Calculated properties

At the PBEsol+SOC level, NiAs-type PtSb [P63/mmc] shows an ωp (E ∥ a) of 6.2 eV and a c-axis plasma frequency of 5.7 eV.
According to r2SCAN, Ge2Sc3 [P4/mbm] has an unscreened plasma frequency of 3.1 eV, an RMS Fermi speed of 0.29 ×10⁶ m/s, an ω_log of 19 meV, a ħω̄_2 of 21 meV, a λ⟨ω²⟩ of 220 meV² and an energy below which phonons contribute 50% of the EPC constant λ of 20 meV.
According to PBEsol+SOC, Au5Sr [P6/mmm] has an unscreened plasma frequency of 5.1 eV, an RMS Fermi speed of 0.79 ×10⁶ m/s, an ω_log of 7.2 meV, a ħω̄_2 of 8.8 meV, a λ⟨ω²⟩ of 28 meV² and an energy below which phonons contribute 50% of the EPC constant λ of 6.5 meV.
At the PBEsol+SOC level, HfTiN2 [I41/amd] shows an unscreened plasma frequency of 7.5 eV, an RMS Fermi speed of 0.76 ×10⁶ m/s, a Fermi-level density of states g(EF) summed over spin of 0.38 per eV per atom, an electron-phonon interaction constant λel-ph of 0.83, an electron–phonon transport coupling constant λtr of 1.11 and a phonon energy at which the cumulative transport electron-phonon coupling reaches half its total of 23 meV.
According to r2SCAN, Li2AgSn2 [I41/amd] has an unscreened plasma frequency of 4.5 eV, an RMS Fermi speed of 0.84 ×10⁶ m/s, a Fermi-level density of states g(EF) summed over spin of 0.23 per eV per atom, an electron-phonon interaction constant λel-ph of 0.30, an electron–phonon transport coupling constant λtr of 0.29 and a phonon energy at which the cumulative transport electron-phonon coupling reaches half its total of 16 meV.
At the r2SCAN level, CoPTa4 [P4/mcc] shows an unscreened plasma frequency of 2.0 eV, an RMS Fermi speed of 0.24 ×10⁶ m/s, a Fermi-level density of states g(EF) summed over spin of 0.41 per eV per atom, an electron-phonon interaction constant λel-ph of 0.38, an electron–phonon transport coupling constant λtr of 0.38 and a phonon energy at which the cumulative transport electron-phonon coupling reaches half its total of 15 meV.
At the r2SCAN level, HfSn2 [P6222] shows an ωp (E ∥ a) of 4.8 eV and a c-axis plasma frequency of 4.4 eV.
According to PBEsol+SOC, TiW [Amm2] has an ωp (E ∥ a) of 3.5 eV, a plasma frequency along the b axis of 5.0 eV and a c-axis plasma frequency of 3.9 eV.
At the r2SCAN level, L12 titanium trialuminide [Pm-3m] shows an unscreened plasma frequency of 6.0 eV, an RMS Fermi speed of 0.64 ×10⁶ m/s, an ω_log of 29 meV, a ħω̄_2 of 31 meV, a λ⟨ω²⟩ of 320 meV² and an energy below which phonons contribute 50% of the EPC constant λ of 30 meV.
At the r2SCAN level, S4Ti3 [P63/m] shows an unscreened plasma frequency of 1.8 eV, an RMS Fermi speed of 0.30 ×10⁶ m/s, an ω_log of 26 meV, a ħω̄_2 of 29 meV, a λ⟨ω²⟩ of 190 meV² and an energy below which phonons contribute 50% of the EPC constant λ of 24 meV.
According to PBEsol+SOC, SrPt3Al2 [P6/mmm] has an ωp (E ∥ a) of 2.8 eV and a c-axis plasma frequency of 7.6 eV.
According to PBEsol+SOC, RhSbSc [F-43m] has an unscreened plasma frequency of 4.2 eV, an RMS Fermi speed of 0.39 ×10⁶ m/s, a Fermi-level density of states g(EF) summed over spin of 0.92 per eV per atom, an electron-phonon interaction constant λel-ph of 0.43, an electron–phonon transport coupling constant λtr of 0.45 and a phonon energy at which the cumulative transport electron-phonon coupling reaches half its total of 18 meV.
At the r2SCAN level, TiS [P63/mmc] shows an ωp (E ∥ a) of 3.4 eV and a c-axis plasma frequency of 3.4 eV.
At the r2SCAN level, InNTi2 MAX phase shows an unscreened plasma frequency of 3.4 eV, an RMS Fermi speed of 0.34 ×10⁶ m/s, an ω_log of 28 meV, a ħω̄_2 of 35 meV, a λ⟨ω²⟩ of 540 meV² and an energy below which phonons contribute 50% of the EPC constant λ of 29 meV.
According to r2SCAN, Nd3Pt2 [R-3] has an unscreened plasma frequency of 2.1 eV, an RMS Fermi speed of 0.22 ×10⁶ m/s, an ω_log of 6.9 meV, a ħω̄_2 of 8.8 meV, a λ⟨ω²⟩ of 62 meV² and an energy below which phonons contribute 50% of the EPC constant λ of 7.3 meV.
According to r2SCAN, LaNi2P2 [I4/mmm] has an ωp (E ∥ a) of 4.3 eV and a c-axis plasma frequency of 4.9 eV.
At the r2SCAN level, FeAl3Si2 [Pbcn] shows an unscreened plasma frequency of 2.7 eV, an RMS Fermi speed of 0.37 ×10⁶ m/s, a Fermi-level density of states g(EF) summed over spin of 0.30 per eV per atom, an electron-phonon interaction constant λel-ph of 0.51, an electron–phonon transport coupling constant λtr of 0.52 and a phonon energy at which the cumulative transport electron-phonon coupling reaches half its total of 26 meV.
At the PBEsol level, orthorhombic Fe3B [Pnma] shows a plasma frequency of the majority-spin carriers of 1.6 eV, a majority-spin DOS at EF of 0.52 per eV per atom, a majority-spin electron–phonon coupling constant λ of 0.35, a λtr (majority spin) of 0.36, a plasma frequency of the minority-spin carriers of 1.4 eV and an electron-phonon coupling strength in the minority spin channel of 0.79.
At the r2SCAN level, CuGa4PdSc2 [Amm2] shows an unscreened plasma frequency of 3.4 eV, an RMS Fermi speed of 0.48 ×10⁶ m/s, a Fermi-level density of states g(EF) summed over spin of 0.30 per eV per atom, an electron-phonon interaction constant λel-ph of 0.26, an electron–phonon transport coupling constant λtr of 0.28 and a phonon energy at which the cumulative transport electron-phonon coupling reaches half its total of 17 meV.
At the r2SCAN level, inverse perovskite InNNd3 shows an unscreened plasma frequency of 3.2 eV, an RMS Fermi speed of 0.53 ×10⁶ m/s, a Fermi-level density of states g(EF) summed over spin of 0.36 per eV per atom, an electron-phonon interaction constant λel-ph of 0.27, an electron–phonon transport coupling constant λtr of 0.30 and a phonon energy at which the cumulative transport electron-phonon coupling reaches half its total of 14 meV.
According to r2SCAN, P7Ru12Sc2 [P-6] has an unscreened plasma frequency of 2.0 eV, an RMS Fermi speed of 0.21 ×10⁶ m/s, a Fermi-level density of states g(EF) summed over spin of 0.52 per eV per atom, an electron-phonon interaction constant λel-ph of 0.46, an electron–phonon transport coupling constant λtr of 0.45 and a phonon energy at which the cumulative transport electron-phonon coupling reaches half its total of 21 meV.
According to PBEsol, Ca3Ga3Rh2 [Pnma] has an ωp (E ∥ a) of 2.4 eV, a plasma frequency along the b axis of 1.8 eV and a c-axis plasma frequency of 1.5 eV.
According to r2SCAN, SeTa2 [P4/nmm] has an unscreened plasma frequency of 2.7 eV, an RMS Fermi speed of 0.27 ×10⁶ m/s, a Fermi-level density of states g(EF) summed over spin of 0.78 per eV per atom, an electron-phonon interaction constant λel-ph of 1.12, an electron–phonon transport coupling constant λtr of 1.03 and a phonon energy at which the cumulative transport electron-phonon coupling reaches half its total of 12 meV. Experiment gives SeTa2 (P4/nmm) an electron–phonon coupling constant of 0.61 (layered tetragonal, tP6, ceramic, by McMillan's formula, heat capacity with McMillan equation).
According to r2SCAN, LaAg2Zn3 [P6/mmm] has an ωp (E ∥ a) of 5.0 eV and a c-axis plasma frequency of 5.3 eV.